Computed values

Hf3W2Tc4Zn [#99] / r2SCAN meta-GGA / D_calc 13.79 g/cm3 / formation energy with respect to competing phases 55 meV atom⁻¹ / cohesive energy 6.48 eV per atom / DOS at EF 0.26 per eV per atom
YNb3C3 [#221] / r2SCAN meta-GGA (remark: the magnetic order is undecided) / magnetization M 0.14 Bohr magnetons per atom
Ti6CuGa [#123] / r2SCAN meta-GGA / D_calc 5.43 g/cm3 / formation energy with respect to competing phases 79 meV atom⁻¹ / cohesive energy 4.49 eV per atom / DOS at EF 0.93 per eV per atom
Cu8NiTa10F60 [#87] / r²SCAN+U / calculated direct gap Eg^dir 2.59 eV
Cu3ZnFe8O16 [P1] / r²SCAN+U / largest local moment 3.99 μ_B / Js 0.66 T / energetic preference for ferromagnetism over the lowest-lying alternative ordering -119 meV per magnetic atom
SnWO5 [#4] / r²SCAN+rVV10 / D_calc 7.62 g/cm3 / formation energy with respect to competing phases 34 meV atom⁻¹ / cohesive energy 5.87 eV per atom
WN [#62] / r2SCAN meta-GGA / atomic volume 10.2 A^3/atom [lab value: WN (P-6m2): volume 10.23 Å³/atom (diffraction)]
Sr5As2S2 [#63] / r2SCAN meta-GGA / atomic volume 31.6 A^3/atom
beta-BaZn2P2 / HSEsol / formation energy from the elements -0.80 eV per atom
TlTe2 [#166] / r2SCAN meta-GGA / formation energy from the elements -0.12 eV per atom
Ni9N [#150] / r2SCAN meta-GGA (remark: the magnetic order is undecided) / largest local moment 0.85 μ_B / Js 0.49 T / abs((N_↑ − N_↓)/(N_↑ + N_↓)) at EF 56 % / energetic preference for ferromagnetism over the lowest-lying alternative ordering 0.0 meV per magnetic atom
Ga2O3 [#71], (001) surface plane / r2SCAN meta-GGA / ionization potential 7.60 eV
CsK2As [#225] / r²SCAN+rVV10 / formation energy from the elements -0.48 eV per atom
Mn3Si4O12 [#2] / r²SCAN+U+rVV10 / formation energy from the elements -2.68 eV per atom
CuSi2N3 [Imm2], (010) surface / r2SCAN meta-GGA / surface energy 1.99 J/m^2
Ba3La2Sb4 [#193] / r2SCAN meta-GGA / atomic volume 37.1 A^3/atom
KBa2RuNb2O9 [#164], (10-10) surface plane / r2SCAN meta-GGA / work function 3.75 eV
ZnWN2 [P3m1] / r2SCAN meta-GGA / D_calc 11.23 g/cm3 / formation energy with respect to competing phases 39 meV atom⁻¹ / cohesive energy 5.16 eV per atom
P3N5 [#14] / HSE06 hybrid DFT / calculated E_gap 4.85 eV [lab value: P3N5 (amorphous): optical gap 5.1 eV (film, approximate value)]
Na2CoFeO6 [#12] / r2SCAN meta-GGA / formation energy from the elements -1.30 eV per atom
Ga5Al15O26 [#166] / r2SCAN meta-GGA / D_calc 3.88 g/cm3 / formation energy with respect to competing phases 104 meV atom⁻¹ / cohesive energy 5.94 eV per atom
Ga2CrO5 [C2/m] / r²SCAN+U+rVV10 / atomic volume 10.0 A^3/atom
Sr3PtTe4 [#12] / r²SCAN+rVV10 / D_calc 5.95 g/cm3 / formation energy with respect to competing phases 38 meV atom⁻¹ / cohesive energy 4.33 eV per atom / DOS at EF 0.14 per eV per atom
SrZrO3 [#148] / r2SCAN meta-GGA / shear modulus G 52 GPa / modulus of elasticity 137 GPa [lab value: SrZrO3 (perovskite, Pnma): Young's modulus 170 GPa]
Ta4Nb2Fe7H3 [R32] / r2SCAN meta-GGA / largest local moment 2.65 μ_B / Js 0.00 T / abs((N_↑ − N_↓)/(N_↑ + N_↓)) at EF 0.00 % / energetic preference for ferromagnetism over the lowest-lying alternative ordering -26 meV per magnetic atom
Cu2FeF6 [#14] / r²SCAN+U / largest local moment 3.53 μ_B / Js 0.00 T / energetic preference for ferromagnetism over the lowest-lying alternative ordering -10 meV per magnetic atom
Ga3Ge6N11 [#8], spin-restricted / r2SCAN meta-GGA / atomic volume 12.0 A^3/atom
zinc blende LiF [#216] / r²SCAN+rVV10 / K0 60 GPa [lab value: LiF (rocksalt, Fm-3m): bulk modulus 70 GPa (adiabatic)]
MnAs2O4 [#135] / r2SCAN meta-GGA / magnetization M 0.00 Bohr magnetons per atom
Cs4Fe2Mo2O11 [P21/m], (011) surface / r2SCAN meta-GGA (remark: perhaps lowered by a distortion) / surface energy 0.27 J/m^2
hexagonal FeInO3 / LDA+U, by the generalised Bloch theorem / pitch length of the magnetic spiral calculated with the generalized Bloch theorem 5 Å
Y2ZrGeTe6 [#166] / r²SCAN+rVV10 / formation energy from the elements -1.08 eV per atom